First-principles data

| Crystal | Symmetry | Theory | Result | measured |
|---|---|---|---|---|
| InHgTeI | P3m1, no. 156 | r2SCAN+rVV10 | E_f -0.37 eV/atom | - |
| Sn4CoY2 | Amm2, no. 38 | r2SCAN meta-GGA | bulk modulus B 71 GPa | - |
| Zn2MgAs2 | P-3m1, no. 164 | r2SCAN shifted to the HSE06 gap | ordinary refractive index at 589 nm 4.18; refractive index for 589 nm light polarised parallel to the c-axis 4.21 | - |
| TlCuSe | P4/nmm | r2SCAN + spin-orbit coupling | r2SCAN+SOC band gap 0.00 eV | TlCuSe (P4/nmm): band gap 0.56 eV (polycrystal, doped, Arrhenius fit of Hall carrier density) |